First-principles data

Crystal	Space group	Case	Theory	Result	observed
Pb3Sn3P8	#174	under an applied pressure of 1 GPa	SevenNet-l3i5 (machine-learned potential)	volume per atom 25.9 A^3/atom	-
Rh4CuCoO8	#216	-	DFT-PBEsol	maximum local spin moment 2.385 Bohr magnetons	-
NbHfGe2O8	#115	-	MACE-MPA-0 (machine-learned potential)	frequency of the lowest Γ-point optical mode (negative values denote imaginary frequencies) -93.15 cm-1	-
Hf5ZrCN5	Cm	-0.8% uniaxial strain along [001]	DFT-r2SCAN	near-Fermi-level density of states (DOS, window half-width ≈ 0.4 eV) 0.273 states/eV per atom; E_strain 0.901 meV atom⁻¹; applied uniaxial stress (σ > 0 for tension) -3.192 GPa	-
WZ AlAs	-	+1.5% [1-100] uniaxial strain	WC	computed smallest valence-to-conduction band gap at the same k-point 1.615 eV	unstrained AlAs (F-43m): smallest direct gap 3.02 eV (at room temperature)
InTlP2	#160	+2% biaxial strain in (11-20), no Poisson relaxation	DFT-r2SCAN	E_strain 9.186 meV atom⁻¹; half-trace of the in-plane stress tensor (compression negative) 2.649 GPa	-
Ti2RuSeS2	C2	-	DFT-PBEsol	formation energy -0.97 eV atom⁻¹	-
PtSn2S4Se2	-	nanosheet, +0.8% in-plane biaxial strain	DFT-PBE	frequency of the lowest Γ-point optical mode (negative values denote imaginary frequencies) 54.53 cm-1	-
ordered MoS0.75Se1.25	#8	-	HSE06@PBE	computed smallest valence-to-conduction band gap at the same k-point 1.628 eV	-
ordered Zr0.5Ti0.5O2	#8	+2% equibiaxial strain in (001)	revTPSS	computed smallest valence-to-conduction band gap at the same k-point 2.921 eV	unstrained Zr0.5Ti0.5O2 (alloy, Pbcn): band gap 3.65 eV (diffuse reflectance at room temperature)
ordered In0.6Al0.4Sb	#5	-	DFT-PBE	volume per atom 33.8 A^3/atom	-
ZrHfBa2O6	#123	-0.8% equibiaxial strain in (110)	SCAN	E_strain 2.267 meV atom⁻¹; half-trace of the in-plane stress tensor (compression negative) -2.867 GPa	-
wurtzite CdSe	#186	-	mBJ	CBM effective mass 0.17 m_e	electron mass 0.13 m_e (wurtzite, 300 K)
AlCuCo	#156	-	DFT-PBE	near-Fermi-level density of states (DOS, window half-width ≈ 0.2 eV) 0.872 states/eV per atom; ⟨v_F⟩ 2.505 10⁵ m/s; near-E_F spin polarization -51.96 %; maximum local spin moment 1.176 Bohr magnetons	-
LiLaPbP2	Pmmm	-0.75% uniaxial strain along [100]	DFT-PBE	distance from La to its farthest first-shell neighbor 3.127 Å; mean transverse strain ε_trans 0.120 %	-
Ta3Cr3Ga2	Pmm2	-	DFT-PBE	theoretical density 11.50 g/cm³; average distance from each atom to its closest neighbor 2.456 Å; lattice parameter along the a axis 4.871 Å; lattice parameter b 5.116 Å; lattice constant c 4.859 Å; average of the 14 shortest interatomic distances from the Ta site 2.867 Å	-